DFT results

* InCd2AlO5 [P63/mmc], lattice parameters set to ScCd2InO5 values: mBJ computed smallest direct gap 1.855 eV
* ordered Mg0.2Zn0.8O [P3m1], +3% axial strain along [1-100] at fixed cross-section: DFT-PBEsol computed smallest direct gap 0.816 eV [experiment: Mg0.2Zn0.8O (alloy, Fm-3m): smallest direct gap 4.73 eV (film, abstract says band gap)]
* MgZnO2 [Cm]: mBJ computed smallest direct gap 3.777 eV [experiment: MgZnO2 (alloy, P63mc): band gap 4.5 eV (film)]
* Pb2ScNbO6 [Amm2], +1.5% uniaxial strain along [100]: DFT-PBEsol computed smallest direct gap 2.708 eV [experiment: unstrained Pb2ScNbO6 (alloy, Pm-3m): band gap 3.2 eV (optical absorption edge)]
* yttrium tantalate (YTaO4) [P-4m2]: revTPSS computed smallest direct gap 2.817 eV [experiment: YTaO4 (C2/c): band gap 5.0 eV (transmittance)]
* 2H-silver cobalt oxide, +0.75% (0001) biaxial strain: DFT-HSE06 (remark: doubtful: the step to a band edge, which was taken from another method's bands, may not hold here) computed smallest direct gap 3.063 eV
* InGa2P3 [I-4m2], -1.2% uniaxial strain along [100]: HSE06@PBE computed smallest direct gap 1.929 eV
* ordered In0.5Ga0.25Al0.25N [P3m1]: DFT-r2SCAN computed smallest direct gap 0.687 eV
* Cd2MgSSe2 [Imm2], -3.6% (001) biaxial strain: HSE03 computed smallest direct gap 1.901 eV
* trigonal selenium [P3221], pressure: 0.5 GPa: HSE06@PBE computed smallest direct gap 0.985 eV [experiment: Se (P3221) at ambient pressure: smallest direct gap 1.95 eV (at an unstated temperature)]
* Sn2SbS2I3 [Cmcm], +3% biaxial strain in the (010) plane: DFT (LDA) computed smallest direct gap 0.610 eV [experiment: unstrained Sn2SbS2I3 (orthorhombic, Cmcm): band gap 1.65 eV]
* ordered Mg0.5Zn0.5Se [P63mc]: HSE06@PBE computed smallest direct gap 2.480 eV
* GeZrO4 [P21/m], +1% [010] uniaxial strain: HSE06@PBE computed smallest direct gap 5.816 eV
* ordered Li0.5Na0.5Cl0.5Br0.5 [R3m], (0001) biaxial strain, ε∥ = +3%, ε⊥ = 0: PBE0@PBE computed smallest direct gap 6.282 eV
* YSc2Ga2N5 [R-3m]: DFT-HSE06 computed smallest direct gap 2.751 eV
* Mo2S3Se [P3m1], -3% uniaxial strain along [0001]: PBE+D3(BJ) computed smallest direct gap 1.296 eV
* Al3YN4 [P3m1]: DFT-HSE06 computed smallest direct gap 3.752 eV
* Ruddlesden–Popper TiLaKO4, +1.6% (001) biaxial strain: TPSS computed smallest direct gap 2.786 eV [experiment: unstrained TiLaKO4 (P4/nmm): band gap 4.09 eV (powder)]
* wurtzite CdSe [P63mc], -0.5% uniaxial strain along [0001]: DFT-PBE computed smallest direct gap 0.549 eV [experiment: unstrained CdSe (P63mc): band gap 1.74 eV (300 K)]
* 4H-silicon carbide [P63mc], pressure: 12 GPa: DFT-r2SCAN computed smallest direct gap 3.832 eV [experiment: SiC (3C, F-43m) at ambient pressure: smallest direct gap 6.0 eV (298 K)]
* ordered Sn0.75Ge0.25Te [R3m]: PBE0 computed smallest direct gap 0.935 eV
* BN [P-6m2]: GW (G0W0@PBE) computed smallest direct gap 5.905 eV [experiment: BN (hexagonal (layered), P63/mmc): smallest direct gap 6.42 eV (film, 300 K, photocurrent excitation spectroscopy)]
* ordered Sn0.125Si0.375Ge0.5 [Pmm2], (001) biaxial strain, ε∥ = +2%, ε⊥ = 0: DFT-PBE (remark: doubtful: the gap is so narrow that the bands may be crossed or inverted) computed smallest direct gap 0.103 eV
* orthorhombic tridymite (silica) [C2221], +1.2% [100] uniaxial strain: GLLB-SC computed smallest direct gap 9.880 eV [experiment: unstrained SiO2 (P42/mnm): optical gap 8.75 eV (single crystal, 290 K, optical absorption threshold)]
* MoSTe [R3m], -3% (0001) biaxial strain: GW (G0W0@PBE) computed smallest direct gap 1.386 eV
* zinc selenide (ZnSe): HSE06@PBE computed smallest direct gap 2.339 eV [experiment: band gap 2.67 eV (zincblende)]
* ordered In0.75Ga0.25P [P-43m]: HSE06@PBE computed smallest direct gap 1.287 eV [experiment: In0.75Ga0.25P (P63mc): band gap 1.6 eV (nanostructure, 10 K, photoluminescence assigned to band-to-band emission)]
* ordered ZnS0.5Se0.5 [P3m1]: HSE06@PBE computed smallest direct gap 2.566 eV
* zinc-blende ZnS [F-43m]: GW (G0W0@LDA) computed smallest direct gap 3.390 eV [experiment: band gap 3.54 eV (β, 300 K)]
* Zn3K2P2I2 [Ima2], lattice parameters set to K2Zn3P2Br2 values: DFT-PBE computed smallest direct gap 2.312 eV
* ordered In0.25Ga0.75N [P-4m2]: GW (G0W0@PBE) computed smallest direct gap 1.606 eV [experiment: In0.25Ga0.75N (alloy, wurtzite, P63mc): band gap 2.71 eV (film, spectroscopic ellipsometry)]
* CsNaGeCl6 [F-43m], -0.8% (110) biaxial strain: HSE06@PBE computed smallest direct gap 2.794 eV